First-principles data

With r2SCAN+D4, we obtain for LiNO2·H2O (P21/c, #14) an E_f of -1.04 eV/atom. In experiments on LiNO2·H2O (P21/c), the formation enthalpy is -676.1 kJ/mol for LiH2NO3 (298.15 K, National Bureau of Standards evaluation of thermochemical measurements).
Calculations on CuMgVO4 (Cmcm, #63) with HSE yield an E_f of -2.15 eV/atom.
With r²SCAN, we obtain for YCu2Ga2 (I4/mmm, #139) an E_f of -0.48 eV/atom.
With GGA-PBEsol, we obtain for TiNb4C4 (I4/m, #87) an E_f of -0.71 eV/atom.
Calculations on K2Ni12As7 (P-6, #174) with GGA-PBEsol yield an E_f of -0.29 eV/atom.
Calculations on Ta2O5 (Pmmn, #59) with r²SCAN yield an E_f of -3.08 eV/atom. In the lab, Ta2O5 (phase not stated) shows a formation enthalpy of -2050 kJ/mol (293 K).
Calculations on Sc4CN (C2/m, #12) with revTPSS yield an E_f of -0.98 eV/atom.
With r²SCAN, we obtain for NpNi4As2 (P42/mnm, #136) an E_f of -0.56 eV/atom.
Calculations on CsTl3Bi2 (P6/mmm, #191) with r2SCAN+rVV10 yield an E_f of -0.04 eV/atom.
Calculations on ZnSiO3 (Ibam, #72) with HSE yield an E_f of -2.37 eV/atom. In the lab, ZnSiO3 (phase not stated) shows a formation enthalpy of -1260 kJ/mol, or -2.612 eV/atom (298 K).
Calculations on FeAsTe (P21/c) with r²SCAN yield an E_f of -0.12 eV/atom.
With r²SCAN, we obtain for BiMnO3 (Pnma) an E_f of -1.66 eV/atom.